Simulation summary

crystal	space group	case	theory	remark	average volume per atom [Å³ per atom]	measured
Pb₅SnZnSe₇	R3m	pressure: 6 GPa	MACE-MPA-0 (machine-learned potential)	-	25.4	-
Mg₅Ag₃	Cmmm	-	MACE-MPA-0 (machine-learned potential)	-	19.4	-
cadmium sulfide	P6₃mc	P63mc symmetry prior to optimization	LDA	-	23.7	CdS (F-43m): volume = 24.81 Å³/atom (diffraction)
La₃Se₄	R3̄m	-	r2SCAN+rVV10	-	31.5	La3Se4 (I-43d): volume = 26.56 Å³/atom (diffraction)
silver tantalate	Pm3̄m	-	PBEsol	-	12.4	AgTaO3 (R3c): volume = 12.10 Å³/atom (diffraction)
ordered PbS₀.₅Te₀.₅	P4/mmm	-	r2SCAN	-	31.1	-
Fe4Si3Ge3	C222	-	CHGNet 0.3.0+D3(BJ) (machine-learned potential)	-	12.5	-
Fe₄IrNiSi₂	P4̄m2	-	PET-OMat-S (machine-learned potential)	-	11.8	-
Sn₅SSe₃Te	R3m	pressure: 2 GPa	r2SCAN	-	26.7	-
Ta₄RhFe₃	P4/mmm	-	CHGNet 0.3.0 (machine-learned potential)	-	14.8	-
B₄P₃As	I4̄2m	-	GFN1-xTB (tight binding)	-	12.2	-
Bi6GeTe3Se2	C2/m	-	HSE06	-	29.9	-
RbCuCaS₂	Cmme	-	HSE06	-	29.9	-
SrAg4Ge3	P4/mmm	-	r2SCAN	-	20.7	-
IrSi₄O₁₀	P4/ncc	-	rVV10	-	14.0	-
ordered SnS₁.₅Se₀.₅	P1	-	rev-vdW-DF2	-	24.3	-
La₂PdCuO₆	R3̄	+1% biaxial strain parallel to (0001)	PBEsol	-	12.2	-
Cu4ZnCdSn2S8	C2	+2% biaxial strain in the (001) plane	PBEsol	-	20.5	-
scheelite gadolinium niobate	-	+1.2% biaxial strain parallel to (001)	PBEsol	-	12.7	-
CsK₂InBr₄	I4/mmm	-	r2SCAN-L	-	39.2	-
Ga₂AlP₂As	I4/mmm	-	BEEF-vdW	-	17.8	-
1T-niobium disulfide	-	-	rev-vdW-DF2	-	18.9	-
zirconium molybdate	P3̄m1	+2% [11̄00] uniaxial strain	MACE-MPA-0+D3(BJ) (machine-learned potential)	-	17.3	unstrained ZrMo2O8 (C2/c): volume = 13.00 Å³/atom (diffraction)
IrBO₃	R3̄c	-	PBEsol	-	9.1	-
MoCu₃Te₄	P4̄3m	-	HSE06	-	26.5	-
NpPd₃	P6₃/mmc	-	LDA	-	16.4	NpPd3 (Pm-3m): volume = 17.17 Å³/atom (diffraction)
Au2Al2SeTe3	C2	-	PBEsol	-	28.0	-
LiHfIrSi	F4̄3m	-	PBEsol	-	14.3	-
LiGeNO	Pmmn	-	r2SCAN	-	8.7	-
RhAg₃Cu₄	P2/m	-	PBEsol	-	13.7	-
iron monoaluminide	R3̄m	-	MEAM (force field)	not the ground state	13.5	FeAl (Pm-3m): volume = 12.32 Å³/atom (diffraction)
CsRbMg2Bi2	P4mm	-	PET-MAD-S 1.6 (machine-learned potential)	-	37.2	-